Simulation summary

At the EAM (force field) level, AuCu2Ti (F-43m) shows an elastic constant C11 of 92.82 GPa, an elastic constant C12 of 110.7 GPa and an elastic constant C44 of 55.58 GPa.
At the DFT-PBEsol level, monoclinic Hf$_{4}$CN$_{3}$ (#12) (initial space group C2/m, form 1) shows a density of states within about 0.4 eV of the Fermi level of 0.251 states/eV per atom.
In the lab, Cs2LiYCl6 (Fm-3m) shows a band gap of 7.5 eV (estimate from optical spectroscopy). According to GLLB-SC, elpasolite Cs$_{2}$LiYCl$_{6}$ (#225) has a calculated band gap of 8.52 eV.
According to HSEsol, orthorhombic HfZrTi$_{2}$Se$_{8}$ (#25) has a calculated band gap of 0.47 eV.
At the PET-MAD-S 1.6 (machine-learned potential) level, orthorhombic Ba$_{2}$SI$_{2}$ (#72) (uniaxial strain ∥ [010]: +1.5%) shows a volume of 44.6 Å³ per atom.
According to DFT (r2SCAN), fluorite-type ScH2 (Fm-3m) (remark: without LO-TO splitting) has a top optical phonon of 1228 cm⁻¹.
According to DFT-PBEsol, hexagonal LaNi$_{4}$Cu (#187) (uniaxial strain ∥ [0001]: +0.5%) has a lattice constant a of 4.945 Å, a lattice constant c of 3.949 Å, a density of 8.684 g/cm³, a mean distance to the nearest neighbour of 2.503 Å, a shortest distance from Ni to its first shell of neighbours of 2.431 Å and a longest distance from Ni to its first shell of neighbours of 2.488 Å.
According to DFT (LDA), hexagonal RbInSiO$_{4}$ (#173) has a mean electron mass of 0.47 electron masses.
According to HSE06@PBE, trigonal Mo$_{4}$SeTe$_{7}$ (#156) has a calculated smallest direct gap of 1.051 eV.
At the DFT-PBEsol level, tetragonal MgZn$_{4}$O$_{5}$ (#119) (under 5 GPa) shows a volume of 11.5 Å³ per atom.
At the DFT-PBE level, orthorhombic Mo$_{7}$Co (#65) (remark: doubtful: it includes the strain energy of another functional's geometry) shows an energy of formation of 0.10 eV per atom.
At the PW91 level, cubic perovskite RbZnF$_{3}$ (#221) (ε$_{biax}$ = +1.5% in the (111) plane, all other strains zero) (remark: doubtful) shows a hole mass (harmonic mean over directions) of 1.190 m_e.
According to SevenNet-0 (machine-learned potential), trigonal Ga$_{6}$AsN$_{5}$ (#157) (ε$_{biax}$ = +1.6% in the (0001) plane, all other strains zero) has an energy relative to the unstrained cell of 4.754 meV/atom and a mean in-plane stress, positive in tension of 3.384 GPa.
At the DFT-PBEsol level, an atomically thin sheet of Sb$_{2}$Se$_{3}$ (uniaxially strained by +2% along a shortest lattice vector) shows a mean electron mass of 0.12 electron masses.
According to SevenNet-l3i5 (machine-learned potential), monoclinic ZrHf$_{3}$Si$_{8}$ (#8) has a shear modulus (Hill average) of 70.58 GPa and a Young's modulus (Hill average) of 179.2 GPa.
According to MACE-MPA-0 (machine-learned potential), tetragonal Fe$_{9}$PtPd$_{2}$ (#123) has a volume of 13.0 Å³ per atom.
According to PET-OMAD-S (machine-learned potential), PdCoSi4 (P4/mmm) (+0.75% biaxial strain in the (001) plane) has a lowest optical phonon at the zone centre (negative if imaginary) of 144.4 cm⁻¹.
According to DFT-PBE, tetragonal Ca$_{3}$Zr$_{3}$Sn$_{2}$C$_{2}$ (#115) ((100) biaxial strain, ε = +0.5%) has a calculated band gap of 0.00 eV.
According to SevenNet-l3i5 (machine-learned potential), InGa2Bi3 (P3m1) (+1.6% biaxial strain in the (0001) plane) has an energy relative to the unstrained cell of 3.455 meV/atom and a mean in-plane stress, positive in tension of 0.971 GPa.
Experiment gives SnO (P4/nmm) a smallest direct gap of 2.5 eV. At the DFT (LDA) level, α-SnO (#129) shows a calculated smallest direct gap of 1.989 eV.
According to DFT-PBEsol, C15 TiCo$_{2}$ has a density of states within about 0.2 eV of the Fermi level of 1.357 states/eV per atom, a largest spin moment on one atom of 0.000 μB and a spin polarisation near the Fermi level of -15.85 %.
At the HSE06@PBE level, InGa7P5As3 (Cm) (+2% uniaxial strain along [010]) (remark: doubtful: the k-mesh, or the interpolation on it, may be too coarse) shows a calculated band gap of 1.42 eV.
According to optB88-vdW, tetragonal LiSr$_{4}$Mg (#97) ((100) biaxial strain, ε = +1.5%) has a density of states within about 0.2 eV of the Fermi level of 1.028 states/eV per atom.
At the DFT (r2SCAN) level, full-Heusler Ru$_{2}$TiSn shows a shear modulus (Hill average) of 120.3 GPa, a Young's modulus (Hill average) of 307.0 GPa, an elastic constant C11 of 393.3 GPa, an elastic constant C12 of 146.1 GPa and an elastic constant C44 of 118.1 GPa.